Calculated properties

Ca1 Pb1 Sn2 Te4 in Imma
functional: MACE-MPA-0 (machine-learned potential)
volume per atom: 33.9 Å³/atom

Mo4 Nb1 W2 in Fmmm
functional: r2SCAN+SOC
electronic density of states near the Fermi level (within about 0.2 eV): 0.434 states/eV per atom

O6 Sb1 Sr2 Tl1 in R-3, neutral O vacancy (V<sub>O</sub>), 30-site supercell
functional: LDA
calculated largest E<sub>g</sub> near the Fermi energy: 0.393 eV
calculated ε(lowest unoccupied) − ε(highest occupied): 0.393 eV

(001)-oriented indium monophosphide surface in P4<sub>2</sub>/mnm, thickness t = 6.2 Å
functional: HISS
calculated minimum vertical band gap: 1.391 eV
experiment: bulk InP (zincblende, F-43m): band gap = 1.42 eV

SrCu2Al3 in Cmcm
functional: r2SCAN+SOC
electronic density of states near the Fermi level (within about 0.4 eV): 0.217 states/eV per atom

In2 La1 Mg1 Pd4 in R-3m, substitutional Cd impurity at the Mg site (Cd<sub>Mg</sub>), 1 out of 4
functional: PBEsol
energy of substitution: 0.80 eV

(110)-oriented Ge2 Pt1 Ti1 surface in Pmc2<sub>1</sub>, thickness t = 8.9 Å
functional: PBEsol
remark: doubtful: the cells may differ in a second way, such as a distortion that only some of them made, so their differences needn't come from the stated change
electron work function: 4.40 eV

Hf3 S6 Te4 Zr2 in P1, neutral Te-on-S antisite defect (Te<sub>S</sub>) (site 6 of 6), 30 atoms per supercell, pure elements as reference
functional: optB88-vdW
remark: doubtful: it includes the strain energy of another functional's geometry
ΔE<sub>f</sub>: 1.21 eV

In6 Rh5 in Immm
functional: PBEsol
volume per atom: 17.3 Å³/atom

Nb4 Rh1 Ti4 in I4/mmm, neutral Nb-on-Ti antisite defect (Nb<sub>Ti</sub>), 27 atoms per supercell, pure elements as reference
functional: BLYP
remark: doubtful: it includes the strain energy of another functional's geometry
ΔE<sub>f</sub>: 0.11 eV

BaRhPt2Ga4 in R-3m, (10-10) surface, 4.9 Å film
functional: HSE06
electronic density of states near the Fermi level (within about 0.2 eV): 0.350 states/eV per atom

Zr6NiSi5 in C2/m, close pair
functional: r2SCAN
shortest Ni–Ni distance: 2.456 Å